DFT results

γ-CuTi-type TiAg, +2.4% strain along [110], no Poisson relaxation
functional: HSE06
lowest zone-centre optic mode frequency (negative when imaginary): 82.60 cm^-1

ZnO in R3m, +3% uniaxial deformation along [0001]
functional: PET-OMat-S (machine-learned potential)
average volume per atom: 12.6 Å³/atom
experiment: unstrained ZnO (P63mc): volume = 11.90 Å³/atom (293 K, diffraction)

ordered Sc0.75Al0.25N in C2/m
functional: HSE06
calculated lowest direct bandgap: 2.438 eV

TaIrNi in Imm2
functional: HSE06
average volume per atom: 14.2 Å³/atom

K2PF5 in I4mm
functional: LDA
average volume per atom: 14.8 Å³/atom

GaAl3As3Sb in Cm, (100) in-plane biaxial strain of -1.5%
functional: WC
average volume per atom: 24.2 Å³/atom

MgZr2C in P6_3/mmc
functional: PBEsol
average volume per atom: 18.6 Å³/atom

Cd4MgZnSe5Te in Cm, -1% biaxial strain in the (001) plane
functional: PET-OMat-S (machine-learned potential)
remark: without LO-TO splitting
highest optical phonon frequency at Γ: 286 cm^-1